First-principles data

r2SCAN0 run on ZnCo2O4 (Fd-3m) finished: calculated direct gap Eg^dir = 5.53 eV; vs experimental value: ZnCo2O4 (Fd-3m): band gap 1.3 eV (film, x-ray photoemission and absorption with optical spectroscopy)
optB86b-vdW run on CsCl-type AuSc finished: formation energy per atom = -0.85 eV per atom; vs experimental value: formation enthalpy -152 kJ/mol